Computed values

When Ag2In2GeSe6 [Cc] is calculated with PBE0, the ΔH$_f$ is -0.5 eV per atom.
When LuNi [Pnma] is calculated with rev-vdW-DF2, the ΔH$_f$ is -0.5 eV per atom. When it is measured, the formation enthalpy is -95 kJ/mol (give or take 0.023, by high-temperature direct synthesis calorimetry).
We ran PBEsol on tetragonal WSi2 [I4/mmm] and found that its ΔH$_f$ is -0.4 eV per atom. In experiments on it, the formation enthalpy is -91.8 kJ/mol.
When perovskite CsCaCl$_3$ is calculated with r2SCAN+D3, the ΔH$_f$ is -2.7 eV per atom.